Computed values

Calculations on KSrSb (space group P63/mmc, No. 194) with PBEsol+D3 yield a calculated E_gap of 0.46 eV.
Calculations on CsGaSe2 (space group C2/c) with LDA yield a calculated E_gap of 2.21 eV.
With HSE, we obtain for TaNi2Si2 (space group I4/mmm) a calculated E_gap of 0.00 eV.
With r²SCAN, we obtain for Ba2LaNbO6 (space group C2/m) (+4.5% shear strain between [010] and [100]) a calculated E_gap of 3.59 eV.
Calculations on Zr2Ta5 (space group I4/mmm, No. 139) (on the lattice of Ti2Ta5) with GGA-PBEsol yield a calculated E_gap of 0.00 eV.
Calculations on Ba4CuAgIn2O8 (space group I4/mmm, No. 139) with PBEsol+DMFT yield a calculated E_gap of 0.00 eV.
With HSEsol, we obtain for HfRh4In2Si (space group P4/mmm, No. 123) (-1% biaxial strain in the (001) plane) a calculated E_gap of 0.00 eV.
Calculations on YSiO (space group R-3m, No. 166) with GGA-PBEsol yield a calculated E_gap of 0.54 eV.
With r²SCAN, we obtain for Pu4SeS3 (space group Pm-3m, No. 221) (+1.6% biaxial strain in the (001) plane) a calculated E_gap of 0.00 eV.
With GGA-PBEsol, we obtain for CeRuBiO (space group P4/nmm, No. 129) a calculated E_gap of 0.00 eV.
Calculations on RbK2Cu3P2 (space group R-3m, No. 166) (+0.75% uniaxial strain along [11-20]) with HSE yield a calculated E_gap of 2.06 eV.
Calculations on BaCo3Cu2 (space group P6/mmm, No. 191) with TM yield a calculated E_gap of 0.00 eV.
Calculations on Zr2W2N3 (space group C2/m) with r²SCAN+SOC yield a calculated E_gap of 0.00 eV.
Calculations on C10H10Cl2CdN6O2 (space group P-1, No. 2) with r²SCANh yield a calculated E_gap of 3.69 eV.
Calculations on chalcopyrite cadmium germanium diphosphide (+4.5% biaxial strain in the (001) plane) with M06-SX yield a calculated E_gap of 1.41 eV. Experimentally, unstrained CdGeP2 (I-42d) has a band gap of 1.8 eV (0 K).
Calculations on Mg2CdZnTe4 (space group Cm, No. 8) with GW (G0W0@PBEsol) yield a calculated E_gap of 2.32 eV.
With MS0, we obtain for Ti4B2SnPb (space group P2/m, No. 10) a calculated E_gap of 0.00 eV.
Calculations on HfW2Se8 (space group P-3m1, No. 164) with HSE06+D3 yield a calculated E_gap of 1.00 eV.
With MS-PBEl, we obtain for cubic niobium(IV) carbide (-1.6% biaxial strain in the (110) plane) a calculated E_gap of 0.00 eV. In experiments on unstrained NbC (Fm-3m), the band gap is 0 eV (a metal, no gap).
With r²SCAN, we obtain for Hf2AgAs4 (space group P-4m2, No. 115) a calculated E_gap of 0.00 eV.
With HSE, we obtain for TiMoAs2 (space group Pmc21, No. 26) a calculated E_gap of 0.00 eV.
Calculations on Ir2ZnAl (space group Pm-3m, No. 221) with r²SCAN yield a calculated E_gap of 0.00 eV.
Calculations on NaLi5Se6 (space group R32, No. 155) with vdW-DF yield a calculated E_gap of 0.00 eV.
Calculations on MoCoGe (space group Pnma, No. 62) with GGA-PBEsol yield a calculated E_gap of 0.00 eV.
Calculations on BiTeSe3 (space group P21/m, No. 11) (at 6 GPa) with MS2 yield a calculated E_gap of 0.00 eV.
Calculations on Ba2SrPbS4 (space group P2/m, No. 10) with GLLB-SC yield a calculated E_gap of 4.15 eV.
Calculations on rhombohedral sulphur (+2.25% biaxial strain in the (0001) plane) with DSH yield a calculated E_gap of 4.30 eV. When unstrained S (Fddd) is measured, the band gap is 2.5 eV.
Calculations on elemental nitrogen (space group P63/mmc, No. 194) with HSE06+D3 yield a calculated E_gap of 9.24 eV. Experiment gives N2 (Pa-3) an optical gap of 8.5 eV (film, 6 K, VUV absorption).
Calculations on SrNiBr6 (space group R-3, No. 148) with HSE yield a calculated E_gap of 1.32 eV.
With evGW@r²SCAN, we obtain for In2HfSiO7 (space group Cm, No. 8) (+1.6% uniaxial strain along [001]) a calculated E_gap of 5.50 eV.
With SG4, we obtain for Ga3Al2N4Sb (space group Cm) a calculated E_gap of 0.00 eV.
Calculations on PtZr3S6Se2 (space group R-3m) (-1.6% uniaxial strain along [0001]) with HSE yield a calculated E_gap of 0.95 eV.